Calculations on ZrSe3(001) (P21/m) grown on AlAs(100) (F-43m) with r2SCAN+rVV10 with HSE06 band edges yield a valence band offset (ZrSe3 relative to AlAs) of -0.416 eV and a conduction band offset (ZrSe3 relative to AlAs) of -1.45 eV.
Calculations on AlF3(0001) (R-3c) on top of BaMg2Bi2(0001) (P-3m1) with r2SCAN+rVV10 yield a work of separation per unit area of 0.949 J m-2, a shortest interatomic distance across the interface of 1.97 Å and a dipole-induced potential shift at the interface of 1.05 eV.
With r2SCAN+rVV10, we obtain for CoSi2(111) (Fm-3m) on top of Nb2O5(100) (C2/c) (remark: this method failed a lab check: work of separation) a work of separation per unit area of 0.936 J m-2.
Calculations on CuTe(001) (Pmmn) on top of Bi2O2Se(101) (I4/mmm) with r2SCAN+rVV10 yield a shortest interatomic distance across the interface of 3.32 Å and a dipole-induced potential shift at the interface of 0.122 eV.
Calculations on SrBiO3(10-1) (P21/c) grown on As2Se3(010) (P21/c) with r2SCAN+rVV10 with HSE06 band edges yield a valence band offset (SrBiO3 relative to As2Se3) of -0.183 eV and a conduction band offset (SrBiO3 relative to As2Se3) of -1.06 eV.
Calculations on the (211) surface of Heusler Cu2HfAl (Fm-3m) with r2SCAN yield a work function of 4.0 eV.
Calculations on GeAsSe(001) (Pnna) grown on Rb2TeCl6(100) (Fm-3m) with r2SCAN+rVV10 with HSE06 band edges yield a valence band offset (GeAsSe relative to Rb2TeCl6) of -0.148 eV and a conduction band offset (GeAsSe relative to Rb2TeCl6) of -0.946 eV.
With r2SCAN+rVV10, we obtain for CuN3 (I41/amd) a net magnetic moment μ of 0.0 μ_B/atom.
With r2SCAN+rVV10, we obtain for Pt(111) (Fm-3m) on top of LiTa3O8(110) (C2/c) a shortest interatomic distance across the interface of 2.03 Å and a dipole-induced potential shift at the interface of -0.0896 eV.
Calculations on HfPdSn(100) (F-43m) covered by TiN(100) (Fm-3m) with r2SCAN+rVV10 with HSE06 band edges (remark: this method failed a lab check: a barrier's change between two metals on one substrate) yield a φBn of 0.301 eV and a φBp of 0.280 eV.
Calculations on Na2Se(110) (Fm-3m) on top of LaN(100) (Fm-3m) with r2SCAN+rVV10 yield a work of separation per unit area of 0.407 J m-2, a shortest interatomic distance across the interface of 2.88 Å and a dipole-induced potential shift at the interface of 0.158 eV.
Calculations on Pnma PdGe(101) on Pnma PdSi(101), fit 3 with r2SCAN+rVV10 yield a work of separation per unit area of 3.11 J m-2, a shortest interatomic distance across the interface of 2.42 Å and an interfacial contact potential of -0.158 eV.
Calculations on Pnnm OsP2(010) on P63/mmc MoTe2(0001) with r2SCAN+rVV10 with HSE06 band edges yield a valence band offset (OsP2 relative to MoTe2) of -0.310 eV and a conduction band offset (OsP2 relative to MoTe2) of -0.142 eV.
Calculations on PtCoO2(0001) (R-3m) on top of Si2N2O(010) (Cmc21), fit 3 with r2SCAN+rVV10 (remark: this method failed a lab check: work of separation) yield a work of separation per unit area of 3.63 J m-2.
With r2SCAN+rVV10, we obtain for W(110) (Im-3m) on top of La2Zr2O7(110) (Fd-3m) a shortest interatomic distance across the interface of 1.89 Å and a dipole-induced potential shift at the interface of 2.04 eV.
Calculations on monolayer GaS on a ZrN(100) electrode with r2SCAN+rVV10 with HSE06 band edges (remark: the sheet didn't stay whole; this method failed a lab check: a barrier's change between two contacts, against spectra) yield a φBn of 0.576 eV and a φBp of 2.70 eV.
With r2SCAN, we obtain for LaY2Au3 (Cmmm) a compression modulus of 85 GPa.
Calculations on amorphous SiO2/HfO2 with a mixed-oxide dipole layer (50% Ac, 50% Be) with r2SCAN (remark: a learned potential made the glass) yield a Vth shift of -0.331 V, an extra thickness of 2.19 Å and a ΔE per cation vs. crystalline oxide of -0.256 eV.
With r2SCAN with HSE06 band edges, we obtain for Pt2Ge on Ge(001) (remark: this method failed a lab check: a barrier's change between two nitrides or other such compounds on Si or Ge) a φBn of 0.720 eV and a φBp of -0.0675 eV.
With r2SCAN with HSE06 band edges, we obtain for the TaSi2/Ga2AsSb(001) metal-semiconductor junction (remark: this method failed a lab check: a barrier's change between two contacts on one III–V crystal; this method failed a lab check: a barrier's change between two nitrides or other such compounds on Si or Ge) a φBn of 0.0633 eV and a φBp of 0.348 eV.
Calculations on Fm-3m Cu(100) on R-3m SrCeN2(10-14) with r2SCAN+rVV10 with HSE06 band edges (remark: this method failed a lab check: a barrier's change between two metals on one substrate) yield a φBn of 0.459 eV and a φBp of 1.51 eV.
Calculations on Mg(0001)/HfN(001) with r2SCAN+rVV10 yield an interface separation energy of 1.52 J m-2, a work of adhesion (limited to the metal's work of cohesion) of 1.33 J m-2, a θc of 0 ° and an interfacial spacing d of 2.74 Å.
Calculations on Ac(100) (Fm-3m) on top of Al(100) (Fm-3m) with r2SCAN+rVV10 yield a work of separation per unit area of 1.97 J m-2, a shortest interatomic distance across the interface of 3.41 Å and an interfacial contact potential of -1.58 eV.
Calculations on NiSi(111) (Pnma) on top of Bi2O2Se(101) (I4/mmm), fit 2 with r2SCAN+rVV10 (remark: this method failed a lab check: work of separation) yield a work of separation per unit area of 1.24 J m-2.
Calculations on NbGa3(001) (I4/mmm) on top of Ca3Ti2O7(100) (Cmc21) with r2SCAN+rVV10 yield a shortest interatomic distance across the interface of 2.20 Å and a dipole-induced potential shift at the interface of 2.64 eV.
Calculations on CuGaSe2(101) (I-42d) on top of BaZnO2(10-12) (P3121), fit 2 with r2SCAN+rVV10 yield a work of separation per unit area of 1.55 J m-2, a shortest interatomic distance across the interface of 1.81 Å and a dipole-induced potential shift at the interface of 1.19 eV.
Calculations on Tl2PtCl6(111) (Fm-3m) on top of ZrSe2(0001) (P-3m1) with r2SCAN+rVV10 yield a work of separation per unit area of 0.294 J m-2, a shortest interatomic distance across the interface of 3.31 Å and a dipole-induced potential shift at the interface of 0.0605 eV.
Calculations on FeNi(100) (P4/mmm) on top of MoO3(100) (Pnma) with r2SCAN+rVV10 yield a shortest interatomic distance across the interface of 1.89 Å and a dipole-induced potential shift at the interface of -2.60 eV.
Calculations on the Cd/BP(110) metal-semiconductor junction with r2SCAN with HSE06 band edges (remark: this method failed a lab check: a barrier's change between two contacts on one III–V crystal; this method failed a lab check: a barrier's change between two nitrides or other such compounds on Si or Ge) yield a φBn of 1.30 eV and a φBp of 0.647 eV.
Calculations on TaS2(0001) (P63/mmc) on top of ZrO2(100) (P42/nmc) with r2SCAN+rVV10 yield a shortest interatomic distance across the interface of 2.87 Å and a dipole-induced potential shift at the interface of 0.306 eV.
Calculations on C3VZr5 (No. 12) with r2SCAN yield a ρ of 6.18 g/cc, a decomposition energy (negative if stable) of 172 meV per atom, a cohesive energy of 6.78 eV/atom and a density of states at the Fermi energy of 0.61 per eV per atom.
Calculations on TaGe2 (P6222) (compare: mixture) with LDA yield a V_LDA of 15.46 Å³ per atom and a formation energy in the local density approximation of -0.319 eV/atom. In the lab, it shows a volume of 15.79 Å³/atom (diffraction).